Calculated properties

1. cubic LaCoO3 (space group Pm-3m): PET-OMat-S (machine-learned potential) volume 11.3 Å³/atom; vs experiment: volume = 11.15 Å³/atom (diffraction)